With r²SCAN+rVV10, we obtain for TaOI2 [Pmma] a crystallographic density D_x of 6.97 g/cm3, a ΔE vs. competing phases of -15 meV per atom and a cohesive energy of 5.00 eV/atom.

Calculations on RbTl3Te2O6 [P21] with r²SCAN+rVV10 yield a mean atomic volume of 20.2 Å³ per atom.

Calculations on CsGa3 [I-4m2] with DFT (r2SCAN) yield a mean atomic volume of 26.0 Å³ per atom. In experiments on it, the volume is 26.96 Å³/atom (diffraction).

With r²SCAN+rVV10, we obtain for SnS2O6F2 [P21/c] a net magnetic moment μ of 0.00 μB per atom.

With r²SCAN+rVV10, we obtain for As2Te2S [P21/c] an E_f of -0.06 eV/atom.

With DFT (r2SCAN), we obtain for MnSiP [Aea2] an ε_s of 43.2.

Calculations on Cr3Si-type SnMo3 with DFT (r2SCAN) yield a crystallographic density D_x of 10.22 g/cm3, a ΔE vs. competing phases of 55 meV per atom, a cohesive energy of 4.98 eV/atom and a D(E_F) of 0.55 per eV per atom.

With DFT (r2SCAN), we obtain for Hf5H3 [R-3m] an E_f of -0.28 eV/atom.

With hybrid DFT (HSE06), we obtain for Cd4B6O13 [I-43m] a calculated E_gap of 4.19 eV.

With DFT (r2SCAN), we obtain for FeSi-type GaPd a crystallographic density D_x of 9.92 g/cm3, a ΔE vs. competing phases of -75 meV per atom, a cohesive energy of 4.13 eV/atom and a D(E_F) of 0.26 per eV per atom.

With Boltzmann equation in PET-MAD, on a structure that the potential relaxed and DFT didn't, we obtain for Pb2MgMoO6 [Pmn21] (temperature: 300) an average lattice thermal conductivity at 300 K from the Boltzmann transport equation with a machine-learned potential of 1.39 W/mK, a κ_L along the highest-κ_L direction (BTE, MLIP, 300 K) of 1.84 W/mK, a min. principal κ_L (300 K, BTE, MLIP) of 1.04 W/mK, a lattice thermal conductivity anisotropy ratio κ_max/κ_min at 300 K (BTE, machine-learned potential) of 1.76, a mean lattice contribution to the thermal conductivity at 300 K with all elements monoisotopic (Boltzmann equation, machine-learnt potential) of 1.40 W/mK and a mean ratio of phonon linewidth to phonon frequency at 300 K from the Boltzmann equation with MLIP force constants of 5.9 %.

Calculations on AuMgSc2 [Fm-3m] with DFT (PBEsol) yield an E_f of -0.42 eV/atom.

Calculations on Sc2PtAu [P4/mmm] with r²SCAN, for the best-conducting or the mean polarisation (remark: above a zero of ε1 at 2.42 eV that is too damped to count) yield a first plasmon energy E_p (best-conducting or mean polarisation) of 11.93 eV.

Calculations on In4Ca3N2 [I4/mmm] with r²SCAN+rVV10 yield an E_f of -0.61 eV/atom.

With Boltzmann equation in PET-MAD, on a structure that the potential relaxed and DFT didn't, we obtain for Y2La4O6Te3 [I4/mmm] (temperature: 300) an average lattice thermal conductivity at 300 K from the Boltzmann transport equation with a machine-learned potential of 8.33 W/mK, a mean lattice contribution to the thermal conductivity at 300 K with all elements monoisotopic (Boltzmann equation, machine-learnt potential) of 8.53 W/mK, a mean ratio of phonon linewidth to phonon frequency at 300 K from the Boltzmann equation with MLIP force constants of 1.5 %, a coherence fraction κ_C/κ_L at 300 K (MLIP, BTE) of 2 %, a four-phonon scattering fraction for heat-carrying phonons at 300 K (BTE, MLIP) of 11 % and a MLIP-BTE mean free path Λ_50 at 50% thermal conductivity accumulation at 300 K of 24.1 nm.

Calculations on ScZnKTe3 [Amm2] with DFT (r2SCAN) yield a crystallographic density D_x of 4.54 g/cm3 and a cohesive energy of 3.35 eV/atom.